Calculated properties

crystal & space group & measured & functional & volume [Å³/atom] \\
\hline
CsB3O5 & P2_12_12_1 & volume = 13.35 Å³/atom (diffraction) & PBEsol & 14 \\
alpha-MnS & Fm-3m & volume = 17.82 Å³/atom (diffraction) & LDA & 14 \\
BiSeI & Pnma & volume = 32.34 Å³/atom (293 K, diffraction) & rVV10 & 34 \\
C15 LaRh2 & - & volume = 18.49 Å³/atom (diffraction) & revTPSS & 18 \\
magnesite (MgCO3) & - & volume = 9.32 Å³/atom (diffraction) & HSE06 & 9 \\
KY(TeO3)2 & Pnma & volume = 17.39 Å³/atom (298 K, diffraction) & PBE0 & 18 \\
Sc5Pb3 & P6_3/mcm & volume = 23.90 Å³/atom (diffraction) & r²SCAN0 & 24 \\
α-ThSi2-type LaSi2 & - & - & AM05 & 21 \\
BaSnS2 & P2_1/c & volume = 28.57 Å³/atom (diffraction) & BEEF-vdW & 31 \\
LiBa4Ta3O12 & P6_3mc & volume = 13.91 Å³/atom (diffraction) & r²SCAN+D3 & 14 \\
ZrCl4 & P2/c & volume = 27.82 Å³/atom (diffraction) & vdW-DF2 & 29 \\
Zn2SiO4 & R-3 & volume = 12.52 Å³/atom (diffraction) & r²SCAN & 12 \\
Zn2In2S5 & R3m & volume = 22.00 Å³/atom (diffraction) & r²SCANh & 22 \\
Au2HfAl & Fm-3m & - & HSE06 & 18 \\
LaPdBi & F-43m & - & BLYP & 30 \\
wurtzite-stannite Cu2CdGeS4 & Pmn2_1 & volume = 19.85 Å³/atom (diffraction) & PBE+D3 & 20 \\
zinc-blende CdSe & F-43m & CdSe (P63mc): volume = 28.05 Å³/atom (diffraction) & HSE06 & 29 \\
antifluorite Li2Se & Fm-3m & volume = 18.05 Å³/atom (diffraction) & MACE-MPA-0 (a learned potential that was trained on PBE), at its own relaxed structure and not DFT's & 18 \\
bismuthinite (Bi2S3) & - & volume = 25.36 Å³/atom (diffraction) & optB86b-vdW & 25 \\
antifluorite Mg2Pb & - & volume = 26.62 Å³/atom (diffraction) & r²SCAN+D3 & 26 \\
NbF5 & C2/m & volume = 14.72 Å³/atom (diffraction) & r²SCAN+rVV10 & 13 \\
NiB & Cmcm & volume = 8.02 Å³/atom (diffraction) & r²SCAN & 8 \\
L12 YPt3 & - & volume = 16.84 Å³/atom (diffraction) & PBEsol & 17 \\
rhombohedral TiF3 & R-3c & volume = 14.53 Å³/atom (diffraction) & PBE & 15 \\
AlCl3 & C2/m & volume = 22.09 Å³/atom (diffraction) & rVV10 & 22 \\
CsCu2I3 & Cmcm & volume = 34.94 Å³/atom (diffraction) & vdW-DF3-opt2 & 34 \\
Cs5P5Se12 & P-4 & volume = 33.46 Å³/atom (292 K, diffraction) & r²SCAN-L & 35 \\
kyawthuite (BiSbO4) & C2/c & volume = 12.86 Å³/atom (293 K, diffraction) & HSE06+D3 & 13 \\
WOF4 & P-1 & WOF4 (C2/m): volume = 14.86 Å³/atom (diffraction) & r²SCAN0 & 15 \\
Hg3AsS4Br & P63mc & - & r²SCAN-L & 26 \\
spinel CuV2S4 & - & - & optB86b-vdW & 17 \\
Mo2C & Pbcn & - & HSE06 & 12 \\